Calculated properties

[LDA] Ti2PtCu (space group P4mm, #99): average DOS within approximately ±0.2 eV of the Fermi level = 0.626 states/eV per atom, average band velocity magnitude at EF = 3.511 10⁵ m/s
[GFN1-xTB (tight binding)] In2PAs (space group Ima2): incompressibility = 60 GPa
[EDIP (force field)] 2H-SiC (space group P63mc), +1.2% uniaxial strain along [1-100]: volume = 10.4 Å^3/atom; vs measured: unstrained SiC (P63mc): volume 10.34 Å³/atom (diffraction)
[PET-OMat-S (machine-learned potential)] cubic perovskite PbSnO3, at 6 GPa: volume = 13.5 Å^3/atom; vs measured: PbSnO3 (Fd-3m) at ambient pressure: volume 15.39 Å³/atom (diffraction)
[vdW-DF-C09] Pb2Pd (space group I4/mmm): average DOS within approximately ±0.2 eV of the Fermi level = 0.594 states/eV per atom, average band velocity magnitude at EF = 8.001 10⁵ m/s, Hill shear modulus = 12.87 GPa, Young's modulus (Voigt–Reuss–Hill average) = 36.10 GPa, elastic stiffness constant C11 = 92.69 GPa, elastic stiffness constant C12 = 53.98 GPa
[PBEsol] GdCoNi4 (space group Cmmm): average DOS within approximately ±0.2 eV of the Fermi level = 1.201 states/eV per atom, spin polarization P close to the Fermi level = -53.14 %, highest spin magnetic moment among all atomic sites = 6.718 μB
[r2SCAN] hexagonal RbNiF3: highest spin magnetic moment among all atomic sites = 1.740 μB
[PBE] rutile HfO2: volume = 12.7 Å^3/atom; vs measured: HfO2 (P21/c): volume 11.53 Å³/atom (diffraction)